Simulation summary

1. CuPt-type In0.5Ga0.5P: HSE06@PBE computed Eg (direct) 1.443 eV; vs lab value: band gap 1.85 eV (CuPt-ordered, 298 K, ordered alloy, smallest gap observed)
2. rutile germanium dioxide: DFT (LDA) computed Eg (direct) 1.522 eV; vs lab value: band gap 4.6 eV (rutile, single crystal, spectroscopic ellipsometry)
3. monoclinic MgAlSe2I [P2/m]: GW (G0W0@PBE) computed Eg (direct) 2.470 eV
4. monoclinic cadmium metavanadate [C2/m]: SCAN computed Eg (direct) 2.785 eV
5. cubic rubidium zinc fluoride, +1% biaxial strain in the (111) plane: GW (G0W0@PBE) computed Eg (direct) 7.775 eV
6. TaNb2AsO10 [Amm2]: hybrid DFT (HSE06) computed Eg (direct) 4.585 eV
7. ilmenite lithium niobate, -2.25% biaxial strain in the (0001) plane, other dimensions held: HSE06@PBE computed Eg (direct) 5.881 eV; vs lab value: unstrained LiNbO3 (R3c): smallest direct gap 4.12 eV (optical absorption)
8. InAl2F9 [P4/mmm], at 1.5 GPa: mBJ computed Eg (direct) 9.055 eV
9. hexagonal AlB5N6 [P-62m], +3% uniaxial strain along [1-100], other dimensions held: DFT (r2SCAN) computed Eg (direct) 4.325 eV
10. HfSn2S5Se, two-dimensional structure, +1.2% biaxial strain in its plane: PBE0@PBE computed Eg (direct) 2.547 eV
11. zinc-blende AlP [F-43m], +0.8% biaxial strain in the (110) plane: PBE0 computed Eg (direct) 4.581 eV; vs lab value: unstrained AlP (F-43m): smallest direct gap 3.62 eV (experimental value from Madelung's handbook)
12. cubic potassium hexachlorotellurate, at 4 GPa: DFT (r2SCAN) computed Eg (direct) 2.789 eV
13. TiC3O8 [Cmmm]: DFT-PBE computed Eg (direct) 1.262 eV
14. BeTe [F-43m]: DFT-PBE computed Eg (direct) 3.640 eV; vs lab value: smallest direct gap 4.1 eV (zinc blende, 300 K, optical reflection)
15. tetragonal magnesium hafnate [P4mm], on the lattice of MgTiO3: PBEsol0 computed Eg (direct) 4.831 eV
16. orthorhombic ordered Ga0.5Al0.5As0.5Sb0.5 [Pmm2]: DFT-PBE (remark: doubtful: the gap is so narrow that the bands may be crossed or inverted) computed Eg (direct) 0.205 eV
17. trigonal Li2BaMgP2O8 [P-3]: revPBE+D3(BJ) computed Eg (direct) 5.951 eV
18. trigonal ordered AlP0.5Sb0.5 [P3m1], on the lattice of Al2AsSb: hybrid DFT (HSE06) computed Eg (direct) 0.741 eV
19. orthorhombic ordered Mg0.25Cd0.25Zn0.5O [Pmm2], -3% biaxial strain in the (100) plane, other dimensions held: DFT-PBE computed Eg (direct) 0.809 eV
20. In2AlPAs2 [Imm2]: hybrid DFT (HSE06) computed Eg (direct) 1.089 eV
21. wurtzite GaN [P63mc], +1.5% biaxial strain in the (0001) plane: DFT-PBEsol computed Eg (direct) 1.734 eV; vs lab value: unstrained GaN (2H, P63mc): band gap 3.44 eV (direct)
22. ScTaO4 [P-4m2]: r2SCAN0 computed Eg (direct) 5.505 eV
23. tetragonal In3PAs2 [I-4m2], -1.5% biaxial strain in the (001) plane: hybrid DFT (HSE06) computed Eg (direct) 0.805 eV; vs lab value: unstrained In3PAs2 (alloy, F-43m): band gap 0.7 eV (0 K, transmission edge and photoluminescence)
24. monoclinic ordered Ge1.5Sn1.5N4 [Pm]: HSE06@PBE computed Eg (direct) 2.049 eV